lead hafnate [R3c, #161]
functional: DFT (r2SCAN)
calculated least direct gap: 3.49 eV
expt.: PbHfO3 (perovskite, Pbam): band gap = 3.4 eV (optical measurement)

KNH2 [P21/m]
functional: hybrid DFT (HSE06)
calculated least direct gap: 3.62 eV

NaHSe [R3m]
functional: hybrid DFT (HSE06)
calculated least direct gap: 3.54 eV

TiNa2Se2S [Imm2, #44]
functional: r2SCAN+rVV10
calculated least direct gap: 1.57 eV